Computed values

| formula | space group | system | measured | method | remark | theoretical smallest direct gap [eV] |
|---|---|---|---|---|---|---|
| MgN₂Si | R3m, rhombohedral | - | MgN2Si (Pna21): smallest direct gap = 6.35 eV (film, optical transmittance) | HSE06@PBE | - | 2.964 |
| Mg₅Se₆Zn | R3, rhombohedral | - | - | PBE | - | 2.273 |
| ferroelectric LiO₃Ta | - | -1% strain applied along the [112̄0] axis | unstrained LiO3Ta (R3c): smallest direct gap = 4.9 eV (298 K) | PBE0@PBE | - | 6.335 |
| HfO₄Si | Cmmm, orthorhombic | - | - | HSE03 | - | 3.196 |
| sibirskite (BCaHO₃) | - | biaxially strained by +2% in the (001) plane | - | RPBE+D3 | - | 5.163 |
| HfSTe | - | 2D sheet | - | PBE | doubtful: the gap is so narrow that the bands may be crossed or inverted | 0.675 |
| CsLiO₄W | F4̄3m, cubic | - | - | GW (G0W0@PBE) | - | 6.422 |
| 3C-CSi | - | under uniaxial strain of +3.6% in the [110] direction, other dimensions fixed | unstrained CSi (cubic, F-43m): smallest direct gap = 6.0 eV (300 K) | HSE06 | - | 5.603 |
| B2 BrRb | - | +2.25% strain applied along the [110] axis | unstrained BrRb (Fm-3m): band gap = 7.2 eV | r²SCANh | - | 5.707 |
| ClHTl₂ | P4/mbm, tetragonal | - | - | PBEsol | - | 1.449 |
| trigonal GeSb₄Te₇ | - | biaxially strained by -1.6% in the (0001) plane | - | HSE06@PBE | doubtful: the step to a band edge, which was taken from another method's bands, may not hold here | 0.384 |
| BaO₆PbZr₂ | I4mm, tetragonal | biaxially strained by +1.6% in the (001) plane | - | PBE0@PBE | - | 5.861 |
| β-quartz GeO₂ | - | - | GeO2 (rutile, P42/mnm): band gap = 4.68 eV | PBE | - | 2.594 |
| 2H-Se₂W | - | - | smallest direct gap = 1.71 eV (2H, 77 K, A exciton transition energy, exciton binding not added) | PBE0 | - | 2.844 |
| GaN | - | [11̄00], [0001] shear strain component = +3% | unstrained GaN (hexagonal, P63mc): band gap = 3.44 eV (298 K) | LDA | - | 2.014 |
| bayerite H3AlO3 | P21/c | -3% biaxial strain in the (100) plane | - | GLLB-SC | - | 9.633 |